Computed values

When ThOsPtSi2 (P4/nmm, tetragonal) is calculated with DFT (r2SCAN), the volume is 17.6 Å³ per atom.

When Cu3Mn4IrO12 (R-3) is calculated with DFT (r2SCAN), the formation energy is -1.41 eV per atom.

When Y2Te3 (Fddd) is calculated with r2SCAN+rVV10, the bulk modulus is 35 GPa.

We ran DFT (r2SCAN) on ZrN (Pm-3m) and found that its volume is 11.3 Å³ per atom. In experiments on ZrN (Fm-3m), the volume is 11.99 Å³/atom (diffraction).